{"formula": "Ho₂(C₂O₄)(HPO₃)₂·4H₂O", "sg": "P1̄, #2", "xc": "r2SCAN meta-GGA", "average volume per atom [Å³ per atom]": 10.2, "measured": "volume 10.48 Å³/atom (296 K, diffraction)"}
{"formula": "SrCaV(PO₄)₂", "sg": "P1̄, #2", "xc": "r2SCAN+U", "average volume per atom [Å³ per atom]": 12.7}
{"formula": "Ca₂Au₇Sn", "sg": "P4̄m2, #115", "xc": "r2SCAN meta-GGA", "average volume per atom [Å³ per atom]": 21.8}
{"formula": "NdHg₂", "sg": "P6/mmm, #191", "xc": "r2SCAN meta-GGA", "average volume per atom [Å³ per atom]": 25.3, "measured": "NdHg2 (P-3m1): volume 24.44 Å³/atom (diffraction)"}